Simulation summary

Mn5Si [Cmmm, no. 65], at 6 GPa by PET-OMat-S (machine-learned potential) (remark: without LO-TO splitting) => highest optical phonon frequency at Γ 391 cm-1
löllingite (FeAs2) by MACE-MPA-0 (machine-learned potential) (remark: without LO-TO splitting) => highest optical phonon frequency at Γ 267 cm-1
CdP2 [Pna21], -2.4% biaxial strain in the (001) plane by HSE (remark: without LO-TO splitting) => highest optical phonon frequency at Γ 485 cm-1; vs experimental value: unstrained CdP2 (P43212): highest zone-centre phonon = 465.7 cm⁻¹ (single crystal, infrared reflectance)
Mg4ZrAg [P4/mmm] by r²SCAN (remark: without LO-TO splitting) => highest optical phonon frequency at Γ 262 cm-1
Cu4Si [I4/m, no. 87], under uniaxial strain of +0.75% in the [001] direction by HSE (remark: without LO-TO splitting) => highest optical phonon frequency at Γ 262 cm-1
CdHgSTe [Pmm2], +1.6% biaxial strain in the (001) plane by PET-MAD-S 1.6 (machine-learned potential) (remark: without LO-TO splitting) => highest optical phonon frequency at Γ 251 cm-1
wurtzite BP [P63mc], -0.8% uniaxial strain along [11-20] by GFN1-xTB (tight binding) (remark: without LO-TO splitting) => highest optical phonon frequency at Γ 797 cm-1; vs experimental value: unstrained BP (zinc blende, F-43m): highest zone-centre phonon = 794 cm⁻¹ (300 K, Raman scattering)
Ta2RuCu [Cmmm] by GGA-PBEsol (remark: without LO-TO splitting) => highest optical phonon frequency at Γ 222 cm-1
Cs2SnBrCl3I2 [Fmm2] by r²SCAN+D3(BJ) (remark: without LO-TO splitting) => highest optical phonon frequency at Γ 280 cm-1
LiHgSeI [R3m, no. 160] by GGA-PBEsol (remark: without LO-TO splitting) => highest optical phonon frequency at Γ 339 cm-1
VAu [Pmma, no. 51] by r²SCAN (remark: without LO-TO splitting) => highest optical phonon frequency at Γ 238 cm-1
YAuSi [P6_3mc, no. 186] by HSEsol (remark: without LO-TO splitting) => highest optical phonon frequency at Γ 315 cm-1